Simulation summary

Q: What does PET-OMAD-S (machine-learned potential) give for Sr$_{6}$N$_{2}$BiAs (Fm$\bar{3}$m)?
A: The lowest optical phonon at the zone centre (negative if imaginary) is -33.85 cm⁻¹.

Task: estimate the PBE0@PBE result for CdZn$_{3}$Te$_{4}$ (P3m1) (-1.2% biaxial strain in the (0001) plane).
Answer: calculated band gap 2.5 eV

Task: estimate the r²SCAN result for TiW$_{2}$NbSi$_{4}$ (Pmm2) (+2% uniaxial strain along [010]).
Answer: density of states within about 0.2 eV of the Fermi level 0.428 states/eV per atom, energy relative to the unstrained cell 4.388 meV/atom and uniaxial stress, positive in tension 4.755 GPa

Q: What does PBE give for Sr2RuTiO6 (P4/mmm) (+1.6% biaxial strain in the (001) plane, other dimensions held) (remark: doubtful)?
A: The net magnetic moment is 0.1 μB/atom.

Task: estimate the PBEsol result for TiSi$_{2}$O$_{6}$ (C222) (+0.75% biaxial strain in the (001) plane).
Answer: volume 16 Å³/atom

Task: estimate the PBEsol result for SnGe (P3m1) (+2.4% biaxial strain in the (0001) plane, other dimensions held).
Answer: mean distance to the nearest neighbour 2.644 Å, shortest distance from Sn to its first shell of neighbours 2.668 Å and longest distance from Sn to its first shell of neighbours 2.831 Å

Task: estimate the r²SCAN result for alpha-LiH2N (I-4) (-4.5% biaxial strain in the (110) plane, other dimensions held).
Answer: calculated smallest direct gap 4.449 eV

Q: What does MACE-MPA-0 (machine-learned potential) give for a sheet of WSeTe (+4.5% biaxial strain in its plane) (remark: without LO-TO splitting)?
A: The highest zone-center phonon frequency is 242 cm-1.

Q: What does r²SCAN give for rock-salt LaS?
A: The volume is 25 Å³/atom.
Experiment gives it a volume of 24.24 Å³/atom (diffraction).

Q: What does PET-MAD-S 1.6+D3(BJ) (machine-learned potential) give for MoSeS (P$\bar{3}$m1) (-1% uniaxial strain along [11-20])?
A: The volume is 19 Å³/atom.

Q: What does MACE-MPA-0 (machine-learned potential) give for NbCo$_{6}$Ge$_{3}$Si$_{3}$ (P6mm) (remark: without LO-TO splitting)?
A: The highest zone-center phonon frequency is 385 cm-1.

Q: What does WC give for an atomically thin sheet of Bi$_{3}$GaSe$_{3}$Te$_{3}$ (remark: doubtful)?
A: The ionization energy is 5.5 eV.